DFT results

Compound, Symmetry, System, Functional, Remark, Result, experiment
rhombohedral titanium bismuth iron oxide (TiBi₂FeO₆), R3̄, +3% isotropic strain within the (0001) plane, PET-OMat-S (machine-learned potential), -, volume 13.6 Å³/atom, -
monoclinic vanadium tantalum sulfide (VTaS₄), P2/c, -, DFT (PBEsol), "doubtful: the cells may be in different spin or electronic states, so their differences needn't come from the stated change", density of states within about 0.4 eV of the Fermi level 0.618 states/eV per atom, -
hexagonal phosphorus trifluoride, P6₃, pressurized to 3 GPa, r2SCAN+D3(BJ), doubtful, mean electron mass 1.67 m_e, -
SrAg2GeS4, Pmn21, +1.5% biaxial strain in the (100) plane, r2SCAN meta-GGA, -, "hole mass (harmonic mean over directions) 0.930 m_e; energy relative to the unstrained cell 0.952 meV/atom; mean in-plane stress, positive in tension 0.447 GPa", -
trigonal ditungsten nitride, P3̄1m, -, OFR2, -, energy of formation -0.13 eV/atom, "W2N (face-centred cubic, Fm-3m): formation enthalpy -17.2 kcal/mol"
orthorhombic SnCl₃Br, Pmn2₁, -, r2SCAN+D3(BJ), -, mean electron mass 0.82 m_e, -
monoclinic hafnium tantalum tin sulfide (HfTaSnS₆), Cm, -, OFR2, -, density of states within about 0.2 eV of the Fermi level 0.241 states/eV per atom, -
B19 TiPd, Pmma, -3.6% [100] uniaxial strain, DFT-LDA, -, density of states within about 0.2 eV of the Fermi level 1.253 states/eV per atom; mean Fermi velocity 2.687 10⁵ m/s, -
trigonal Cd₂Mg₆S₅Te₃, P3m1, -0.5% isotropic strain within the (0001) plane, DFT (PBEsol), -, computed smallest direct gap 0.469 eV, -
BaBiO3, Pm-3m, at 2 GPa, PET-OMAD-S (machine-learned potential), -, volume 16.3 Å³/atom, BaBiO3 (C2/m) at ambient pressure: volume 16.51 Å³/atom (diffraction)
B1 rubidium chloride, -, -, vdW-DF2, -, Poisson's ratio (Hill average) 0.280; longitudinal speed of sound in a polycrystal 3.754 km/s; transverse speed of sound in a polycrystal 2.075 km/s; elastic Debye temperature 208.1 K, "Poisson's ratio 0.297 (isotropic average of measured elastic constants), longitudinal speed of sound 3.093 km/s (NaCl structure, polycrystal, derived from elastic constants and density, VRH average), transverse speed of sound 1.62 km/s (B1, polycrystal), Debye temperature 168 K (298 K, from elastic constants, sound velocities)"
monoclinic manganese tin selenide (MnSnSe₄), P2/m, ↑↑ spin arrangement, HSE06 hybrid DFT, -, computed band gap 0.00 eV, -